DFT results

Calculations on Bi6ZnO8(SO4)2 in C2 with r²SCAN yield an electronic permittivity of 4.32, an ionic permittivity of 19.6, a refractive index of 2.08, a birefringence of 0.175, a reflectance below the gap of 0.123 and an electronic polarisability of 45.3 Å³ per formula unit.
With HSE, we obtain for AlZn2AgO4 in I-42m an electronic permittivity of 3.70, a refractive index of 1.92, a birefringence of 0.034, a reflectance below the gap of 0.100 and an electronic polarisability of 11.0 Å³ per formula unit.
With r2SCAN and r2SCAN+rVV10, we obtain for InI in Cmcm an electronic permittivity of 9.10, an ionic permittivity of 35.4, a refractive index of 3.02, a birefringence of 0.272, a reflectance below the gap of 0.252 and an electronic polarisability of 12.5 Å³ per formula unit. In the lab, it shows an electronic permittivity of 7.7.
Calculations on BaIn2Si3O10 in P21/m with r²SCAN yield an electronic permittivity of 3.18, an ionic permittivity of 6.29, a refractive index of 1.78, a birefringence of 0.013, a reflectance below the gap of 0.079 and an electronic polarisability of 20.5 Å³ per formula unit.
Calculations on hexagonal ZnIn2S4 in P-3m1 with HSE yield an electronic permittivity of 5.68, a refractive index of 2.38, a birefringence of 0.118, a reflectance below the gap of 0.167 and an electronic polarisability of 23.5 Å³ per formula unit. In experiments on ZnIn2S4 (R3m), the refractive index is 2.5 (single crystal, at 480 nm, interference fringes at 10 micrometre wavelength). In experiments on ZnIn2S4 (phase not stated), the electronic permittivity is 6 (in the basal plane, 300 K, uniaxial (non-spinel) modification, infrared).
Calculations on PdGd2BaO5 in P4/mbm with HSE yield an electronic permittivity of 4.77, a refractive index of 2.18, a birefringence of 0.096, a reflectance below the gap of 0.138 and an electronic polarisability of 17.1 Å³ per formula unit.
Calculations on BaCrF4 in I4/mcm with r2SCAN+U and HSE06 yield an electronic permittivity of 2.27, an ionic permittivity of 4.57, a refractive index of 1.51, a birefringence of 0.007, a reflectance below the gap of 0.041 and an electronic polarisability of 7.20 Å³ per formula unit.
With r2SCAN and r2SCAN+rVV10, we obtain for SnAu2S3 in Cmc21 an electronic permittivity of 6.61, an ionic permittivity of 1.81, a refractive index of 2.57, a birefringence of 0.365, a reflectance below the gap of 0.194 and an electronic polarisability of 23.2 Å³ per formula unit.